Calculated properties

## LuNi<sub>2</sub>Si<sub>2</sub> (lutetium nickel silicide) (I4/mmm), biaxially strained by -3% in the (001) plane, cell otherwise fixed
DFT-LDA results
calculated band gap: 0.00 eV

## ordered Al<sub>0.75</sub>Ga<sub>0.25</sub>Te (I422), at 3 gigapascals
HSE06 hybrid DFT results
calculated band gap: 0.00 eV

## Mg3Cd5O8 (Pm), on the lattice of Mg3Zn5O8
DFT (PBE) results
calculated band gap: 0.70 eV

## HfZrTiTe<sub>6</sub> (hafnium zirconium titanium telluride) (R3)
HSEsol results
calculated band gap: 0.00 eV

## Ti<sub>3</sub>SiO<sub>8</sub> (C2/m)
DFT (PBEsol) results
calculated band gap: 1.47 eV

## iridium ditelluride (C2/m), (001) in-plane biaxial strain of -1%
r2SCAN meta-GGA results
calculated band gap: 0.00 eV
measured: unstrained IrTe2 (C2/m): band gap = 0 eV (a metal, no gap)

## SrBiO2I (Cmcm), -0.5% biaxial strain in the (010) plane
DFT (PBE) results
calculated band gap: 2.94 eV

## Cu-Al compound Cu<sub>2</sub>Al<sub>3</sub> (Immm), +0.8% axial strain in the [100] direction
DFT (PBEsol) results
calculated band gap: 0.00 eV

## Fe-Ni compound FeNi (R-3m)
WC results
calculated band gap: 0.00 eV

## ordered In<sub>0.5</sub>Al<sub>0.5</sub>N (R3m)
DFT (PBE) results
calculated band gap: 0.75 eV
measured: In0.5Al0.5N (alloy, wurtzite, P63mc): optical gap = 2.56 eV (film, sputtered on sapphire, degenerate n-type 10^20-10^21 cm-3, Burstein-Moss shifted)

## ZrBaGe<sub>2</sub>O<sub>7</sub> (Imma)
PBE0 results
calculated band gap: 4.73 eV

## ordered Ba<sub>0.5</sub>Sr<sub>0.5</sub>ZrO<sub>3</sub> (P4/mmm), at 1.5 gigapascals
HSE06@PBE results
calculated band gap: 5.11 eV

## Si<sub>2</sub>GeO<sub>6</sub> (C222), at 20 gigapascals
HSE06@PBE results
calculated band gap: 4.74 eV

## hexagonal InGaO3 (P63/mmc)
HSE06@PBE results
calculated band gap: 3.13 eV
measured: InGaO3 (β-Ga2O3 type, C2/m): band gap = 3.3 eV (approximate)

## ordered In<sub>0.2</sub>Ga<sub>0.8</sub>P (Imm2), +4.5% axial strain in the [100] direction
PBE0@PBE results
calculated band gap: 2.29 eV

## Ce-Mg compound CeMg (Pm-3m)
DFT (PBE) results
calculated band gap: 0.00 eV
measured: band gap = 0 eV (CsCl type, a metal, no gap)

## SrInVO<sub>4</sub> (strontium indium vanadium oxide) (I4mm), at 7.5 gigapascals
DFT (PBEsol) results
calculated band gap: 0.00 eV

## B<sub>3</sub>N<sub>2</sub>P (Imm2), [001], [100] shear strain component = +1.5%
DFT (PBEsol) results
calculated band gap: 0.60 eV

## Ba<sub>3</sub>ZrHf<sub>2</sub>O<sub>9</sub> (barium zirconium hafnium oxide) (P4/mmm), (001) in-plane biaxial strain of +0.5%
HSE06@PBE results
calculated band gap: 5.18 eV

## YSc2GaN4 (I4/mmm)
DFT (PBEsol) results
calculated band gap: 0.43 eV

## ordered In<sub>0.5</sub>Ga<sub>0.5</sub>P<sub>0.5</sub>As<sub>0.5</sub> (P3m1)
DFT (PBEsol) results
calculated band gap: 0.27 eV

## Li<sub>7</sub>TaS<sub>6</sub> (lithium tantalum sulfide) (R3)
DFT-LDA results
calculated band gap: 1.17 eV

## Ga<sub>4</sub>Al<sub>3</sub>As<sub>7</sub> (gallium aluminum arsenide) (Cm)
HSE06@PBE results
calculated band gap: 1.95 eV

## PtAsCu<sub>6</sub> (Fm-3m), same cell size and shape as PdPtCu<sub>6</sub>
WC results
calculated band gap: 0.00 eV